First-principles data

ZrSSe (P3m1) was studied in GW (G0W0@PBE), where its computed direct band gap equals 2.026 eV.
Within GGA-PBEsol, Ba4PbO5 (I4/mmm) is found to have a m_e* of 0.28 m_0.
Within r²SCAN, ZrTiCN (P4/mmm) is found to have a bulk modulus K of 260 GPa.
fluorite silica was studied in GGA-PBE, where its volume per atom equals 8.0 Å3/atom. Experimentally, SiO2 (P3221) has a volume of 12.55 Å³/atom (diffraction).
Within GGA-PBE, YLuSi₂O₇ (C2) ((001) plane strained biaxially by -0.75%) is found to have a hole effective mass m_h* harmonically averaged over directions of 2.721 m_0, an energy relative to the unstrained structure of 1.092 meV atom⁻¹ and a mean in-plane stress σ_∥ (positive = tensile) of -1.613 GPa.
Within MACE-MPA-0 (machine-learned potential), Zr₃O (P6₃22) ([112̄0] axis strained uniaxially by -0.5%) is found to have a volume per atom of 18.3 Å3/atom. In experiments on unstrained Zr3O (R-3c), the volume is 17.83 Å³/atom (diffraction).
MgTaNbO6 (P-421m) (-1.6% uniaxial strain along [001]) was studied in r²SCAN, where its average lateral strain equals 0.482 %.
TiSiC₂ (P3m1) was studied in GGA-PBEsol, where its E_form equals -0.09 eV atom⁻¹.